[r2SCAN] IrRh3P4S4 in R3, No. 146: hole mass (harmonic mean over directions) = 0.481 m_e, highest zone-centre vibration of the computed cell = 468.9 cm⁻¹, energy of mixing from IrPS and RhPS in the P213 structure = -0.501 meV/atom
[HISS] Hf3N in R-3c, No. 167: density of states within about 0.2 eV of the Fermi level = 0.476 states/eV per atom
[MACE-MPA-0 (machine-learned potential)] tetragonal Pt2Si (remark: doubtful): volume = 15.6 Å³ per atom [experimental value: volume 15.49 Å³/atom (diffraction)]
[LDA] CdInGaTe4 in I-4, No. 82 (remark: doubtful: it includes the strain energy of another functional's geometry): formation energy = -0.32 eV per atom
[HISS] CsBaBr3 in Pnma, No. 62: calculated smallest direct gap = 6.051 eV, hole mass (harmonic mean over directions) = 1.640 m_e, shear modulus (Hill average) = 6.17 GPa, Young's modulus (Hill average) = 16.18 GPa, Poisson's ratio (Hill average) = 0.310, longitudinal speed of sound in a polycrystal = 2.355 km/s
[r2SCAN+SOC] Hf2Ta2CN2 in Imm2: density of states within about 0.2 eV of the Fermi level = 0.326 states/eV per atom
[PET-OMat-S (machine-learned potential)] LaGa3Al4 in P4/mmm, No. 123: formation energy = -0.25 eV per atom
[r2SCAN+rVV10] LaNi2Ga in P6_3/mmc, No. 194: volume = 18.0 Å³ per atom
[MACE-MPA-0 (machine-learned potential)] VTiSi2C4 in P3m1, No. 156: volume = 11.4 Å³ per atom
[r2SCAN+rVV10] rucklidgeite (PbBi2Te4) in R-3m (remark: without LO-TO splitting): highest zone-center phonon frequency = 143 cm⁻¹
[SevenNet-0+D3(BJ) (machine-learned potential)] HgSe in Cmc2_1, No. 36: volume = 29.6 Å³ per atom [experimental value: HgSe (F-43m): volume 28.15 Å³/atom (diffraction)]
[HSE06] BaSrTa2O6 in P4/mmm, No. 123 (remark: without LO-TO splitting): highest zone-center phonon frequency = 640 cm⁻¹
[TPSS] Pb2GeSi2 in R-3m, No. 166: density of states within about 0.2 eV of the Fermi level = 0.297 states/eV per atom
[HISS] NaAgFeBr4 in P2/m, No. 10: highest zone-centre vibration of the computed cell = 196.2 cm⁻¹, largest spin moment on one atom = 3.743 μB, energy of mixing from Ag2FeBr4 and Na2FeBr4 in the Cmmm structure = 2.497 meV/atom
[GLLB-SC] Na2BeGeSe3S in P1, No. 1, (001) biaxial strain, ε = +1.5%: calculated band gap = 3.62 eV
[vdW-DF-cx] ZnIn2 in I4/mcm, No. 140: calculated band gap = 0.00 eV